Q: What does GFN1-xTB (tight binding) give for TiS in P6̄m2, no. 187?
A: The volume per atom is 16 Å³ per atom.
Experimentally, TiS (R-3m) has a volume of 14.86 Å³/atom (diffraction).

Task: estimate the r2SCAN result for rocksalt LiCl.
Answer: volume per atom 16 Å³ per atom
Experimentally, LiCl (Fm-3m) has a volume of 17.00 Å³/atom (diffraction).

Task: estimate the LDA result for Ta₂HfC₃ in I4/mmm, no. 139.
Answer: volume per atom 11 Å³ per atom

Q: What does MACE-MPA-0 (machine-learned potential) give for TaW2 in I4/mmm?
A: The volume per atom is 17 Å³ per atom.

Task: estimate the PET-MAD-S 1.6 (machine-learned potential) result for W₂CSi in P6̄m2, no. 187.
Answer: volume per atom 13 Å³ per atom

Q: What does PBEsol give for AlYN₂ in P3m1, no. 156 (+1% biaxial strain in the (0001) plane)?
A: The volume per atom is 14 Å³ per atom.

Task: estimate the PBEsol result for AlAu₂Sc in Fm3̄m, no. 225.
Answer: volume per atom 17 Å³ per atom

Q: What does PW91 give for O3-ScNaO₂ (+2% biaxial strain in the (0001) plane)?
A: The volume per atom is 12 Å³ per atom.
As measured, unstrained ScNaO2 (R-3m) has a volume of 11.77 Å³/atom (diffraction).

Q: What does PBE give for rock-salt TaC in Fm-3m (+1.6% biaxial strain in the (001) plane)?
A: The volume per atom is 11 Å³ per atom.
Experiment gives unstrained TaC (Fm-3m) a volume of 11.04 Å³/atom (diffraction).

Q: What does PET-OMAD-S (machine-learned potential) give for rock-salt NbC in Fm-3m (+2.4% uniaxial strain along [110])?
A: The volume per atom is 11 Å³ per atom.
In the lab, unstrained NbC (Fm-3m) shows a volume of 11.16 Å³/atom (diffraction).

Q: What does PBEsol give for TiZr₂C₃ in P3̄m1, no. 164?
A: The volume per atom is 12 Å³ per atom.

Task: estimate the PBEsol result for TaNb3C4 in Pm-3m.
Answer: volume per atom 11 Å³ per atom

Q: What does r2SCAN give for CrB-type NiB (-2.4% biaxial strain in the (100) plane)?
A: The volume per atom is 8 Å³ per atom.
In experiments on unstrained NiB (Cmcm), the volume is 8.02 Å³/atom (diffraction).

Q: What does LAK give for CuLuS₂ in P3m1, no. 156?
A: The volume per atom is 20 Å³ per atom.
Experimentally, CuLuS2 (Pnma) has a volume of 20.06 Å³/atom (diffraction).

Q: What does r2SCAN give for AlSc₂N₃ in I4/mmm, no. 139?
A: The volume per atom is 11 Å³ per atom.

Task: estimate the r2SCAN result for CsCl-type SbIn.
Answer: volume per atom 27 Å³ per atom
When SbIn (F-43m) is measured, the volume is 33.98 Å³/atom (diffraction).